First-principles data

We ran SCAN+rVV10 on KNiSbBr2Cl4 in C2 and found that its theoretical band gap is 1.9 eV.
When Mg2Hg3S4Se in Imm2 is calculated with MACE-MPA-0 (machine-learned potential), the formation energy is -0.6 eV per atom.
When WMo3VC5 in Amm2 is calculated with LAK, the theoretical band gap is 0.0 eV.
We ran DFT-LDA on NbFeAs in P-62m (remark: not the ground state) and found that its bulk modulus is 244 GPa.
We ran vdW-DF2 on Nb2AuC in P63/mmc and found that its density of states within about 0.2 eV of the Fermi level is 0.558 states/eV per atom.
We ran r2SCAN meta-GGA on Mg5SSeTe3 in R3m (+2.4% uniaxial strain along [1-100]) and found that its hole mass (harmonic mean over directions) is 0.551 m_e, its energy relative to the unstrained cell is 2.330 meV/atom and its uniaxial stress, positive in tension is 1.073 GPa.
We ran PET-OMat-S (machine-learned potential) on Ni3Sb4 in C2/m (external pressure of 5 GPa) and found that its volume is 18 Å³ per atom.
We ran MACE-MPA-0 (machine-learned potential) on Y5NiSe4 in I4/m (remark: without LO-TO splitting) and found that its highest zone-center phonon is 179 cm⁻¹.
When BeCd3SeTe3 in Amm2 is calculated with HSE06 hybrid DFT, the theoretical smallest direct gap is 1.758 eV and the hole mass (harmonic mean over directions) is 0.268 m_e.
We ran r2SCAN meta-GGA on MoGa in Pnma and found that its density of states within about 0.2 eV of the Fermi level is 0.947 states/eV per atom and its energy relative to the I41/amd structure is 5.81 meV/atom.
When La4Al2O in I4/mmm is calculated with HSE06 hybrid DFT, the density of states within about 0.2 eV of the Fermi level is 0.512 states/eV per atom, the shear modulus (Hill average) is 26.28 GPa, the Young's modulus (Hill average) is 68.12 GPa, the elastic constant C11 is 116.5 GPa, the elastic constant C12 is 38.06 GPa and the elastic constant C13 is 33.57 GPa.
We ran PBEsol0 on H4CuO2Cl2 in Pmna (external pressure of 5 GPa) and found that its theoretical band gap is 3.9 eV.
When Ti2NbRuN4 in P-6m2 is calculated with r2SCAN meta-GGA, the formation energy is -1.0 eV per atom.
We ran r2SCAN meta-GGA on TaVNi12Ga2 in I4/mmm and found that its formation energy is -0.3 eV per atom.
When Cu3NbSeTe3 in R3m is calculated with vdW-DF3-opt2, the electron effective mass is 0.98 electron masses.
We ran mBEEF on ZrNbSi2Bi2 in P4mm (uniaxial [001] strain of -1.2%) (remark: doubtful) and found that its density of states within about 0.2 eV of the Fermi level is 0.305 states/eV per atom.
We ran vdW-DF3-opt2 on CaLaPd2As2 in P-3m1 (remark: doubtful: it includes the strain energy of another functional's geometry) and found that its formation energy is -1.1 eV per atom.
We ran PET-MAD-S 1.6 (machine-learned potential) on BaAu3Ge in I4mm and found that its volume is 23 Å³ per atom.
When CsMgAlP2 in C2/m is calculated with DFT (PBEsol), the formation energy is -0.6 eV per atom.
We ran r2SCAN meta-GGA on Magnéli phase W10O29 (+3.6% [001]/[010] shear strain) and found that its density of states within about 0.4 eV of the Fermi level is 0.111 states/eV per atom and its shear stress is 2.241 GPa.
We ran DFT (PBEsol) on murdochite-type Mg6MnO8 (uniaxial [001] strain of -1%) and found that its magnetic moment is 0.2 μB per atom.
We ran SevenNet-l3i5 (machine-learned potential) on Sr2CuWO6 in C2/m and found that its volume is 13 Å³ per atom. When Sr2CuWO6 (I4/m) is measured, the volume is 12.40 Å³/atom (diffraction).
We ran r2SCAN+D3(BJ) on Zr2Sn2S5Se3 in P3m1 and found that its volume is 24 Å³ per atom.
When TiRu5Al4 in P4/mmm (at 2.5 GPa) is calculated with r2SCAN meta-GGA, the density of states within about 0.2 eV of the Fermi level is 0.704 states/eV per atom.